DFT results

## La2GeS5 (Pbam), neutral S self-interstitial, 32-atom supercell, elemental reference states
HSE06 results
remark: doubtful: it includes the strain energy of another functional's geometry
formation enthalpy: 1.21 eV

## MgTa2Pd9 (P4/mmm), neutral Ta vacancy, 24-atom cell
HSE12s results
average DOS within approximately ±0.4 eV of the Fermi level: 0.396 states/eV per atom

## NaCaIrH6 (F-43m), neutral vacant H site, 72 atoms per supercell
N12 results
net spin magnetic moment per cell: 0.960 Bohr magnetons
largest on-site spin moment: 0.310 Bohr magnetons

## Cu2Al2S3Te (C2)
HSE06 results
E_form: -0.82 eV/atom

## Na3NbSe4 (I-43m), (001) surface, 18.4 Å film
MS2 results
valence band maximum below the vacuum level: 5.92 eV

## (100)-oriented Ni7Cu3 surface (C2/m), film thickness 12.3 Å
HSE06 results
average DOS within approximately ±0.2 eV of the Fermi level: 0.235 states/eV per atom
spin polarization around the Fermi energy: 13.28 %
largest on-site spin moment: 0.991 Bohr magnetons

## (11-20)-oriented CdAlAsSe surface (R3m), film thickness 4.1 Å
HSE06 results
computed bandgap energy: 2.96 eV

## Ag2HgGeS2Se2 (Fmm2)
PET-MAD-S 1.6 (machine-learned potential) results
remark: without LO-TO splitting
highest optical phonon frequency at Γ: 334 cm^-1

## (11-20)-oriented ScCrAs2 surface (R-3m), film thickness 7.5 Å
PBEsol+DMFT results
highest long-lived on-site d-electron moment in the paramagnetic (PM) phase: 3.727 Bohr magnetons
instantaneous d-shell moment (maximum over sites): 3.910 Bohr magnetons

## CaZnSn (F-43m), Cd substituting for Sn, 1 in 8
r2SCAN results
substitutional energy: 1.20 eV

## VMo2Mn3 (P4/mmm)
PBEsol results
average DOS within approximately ±0.4 eV of the Fermi level: 1.140 states/eV per atom
spin polarization around the Fermi energy: 11.49 %
largest on-site spin moment: 0.573 Bohr magnetons

## (010)-oriented Nb2WRuO8 surface (Cmmm), film thickness 3.4 Å
PBEsol results
surface energy σ: 1.20 J/m^2

## (100)-oriented Ti3Ga surface (Pmmn), film thickness 4.6 Å
r²SCAN+rVV10 results
average DOS within approximately ±0.2 eV of the Fermi level: 1.583 states/eV per atom

## AgPdPb8 (C222)
EAM (force field) results
cell volume per atom: 29.3 Å³ per atom

## Lu2Si2O7 (C2/m), Se substituting for Si, 1 in 6
PBEsol results
computed widest gap in the density of states around EF: 3.804 eV
computed energy gap between occupied and unoccupied states: 3.804 eV
observed: undoped Lu2Si2O7 (C2/m): optical gap = 7.15 eV (10 K, exciton peak in synchrotron VUV luminescence excitation)

## Sn3Ge2Si (Pmm2), P substituting for Si (site 1 of 2), 1 in 4
PET-MAD-S 1.6 (machine-learned potential) results
substitutional energy: 0.10 eV

## Ba4Sn2Bi5 (P2/m)
HSE06 results
E_form: -0.75 eV/atom

## Mg4Pd3Au (R-3m)
r²SCAN+SOC results
average DOS within approximately ±0.4 eV of the Fermi level: 0.339 states/eV per atom

## (100)-oriented dicalcium cuprate surface (Immm), film thickness 8.1 Å
LDA results
computed bandgap energy: 0.00 eV
observed: bulk Ca2CuO3 (Immm): band gap = 1.7 eV (electron spectroscopy)

## K2MgCoH6 (P-3), neutral vacant H site, 30-atom supercell, elemental reference states
PBEsol results
formation enthalpy: 0.46 eV

## (110)-oriented ordered Hf1.5Zr0.5Co surface (Pmc21), film thickness 3.8 Å
PBEsol results
average DOS within approximately ±0.2 eV of the Fermi level: 1.363 states/eV per atom

## LiScPb2O6 (R3), In at the Pb position (site 1 of 2), dopant: In, 12.5%
HSE06 results
net spin magnetic moment per cell: 1 Bohr magnetons
largest on-site spin moment: 0.156 Bohr magnetons

## Li2MgIn (Fm-3m), Cu at the Li position, 1 in every 16 substituted
r²SCAN+SOC results
average DOS within approximately ±0.4 eV of the Fermi level: 0.265 states/eV per atom

## wurtzite indium arsenide, Hg at the In position, 1 in every 18 substituted
SOGGA results
remark: doubtful: it includes the strain energy of another functional's geometry
substitutional energy: 1.06 eV

## Zr3FeCu (C2/m), (100) surface, 15.7 Å film
r2SCAN results
surface energy σ: 1.78 J/m^2

## EuAu2Ge2 (I4/mmm), (100) surface, 6.6 Å film
HISS results
average DOS within approximately ±0.2 eV of the Fermi level: 0.408 states/eV per atom
spin polarization around the Fermi energy: -31.20 %
largest on-site spin moment: 7.010 Bohr magnetons

## YAu3Ga2 (C2/m)
PBEsol results
cell volume per atom: 18.4 Å³ per atom

## Sr2Ni3, (110) thin film, roughly 9 angstroms thick
vdW-DF2 results
computed bandgap energy: 0.00 eV

## Cu4Ni2InSn (Imma)
r2SCAN results
mean nearest-neighbour (NN) distance of indium for a coordination number of 12: 2.687 Å

## TaMoN (P4/nmm), Mg at the Mo position, 1 in every 8 substituted
PBEsol results
substitutional energy: 1.87 eV

## Al2Ge2O7 (C2/c), (001) surface, 4.6 Å film
HSE06@PBE results
computed minimum direct energy gap: 5.155 eV

## (110)-oriented Mg3MoN4 surface (C2/m), film thickness 11.2 Å
AM05 results
computed minimum direct energy gap: 1.840 eV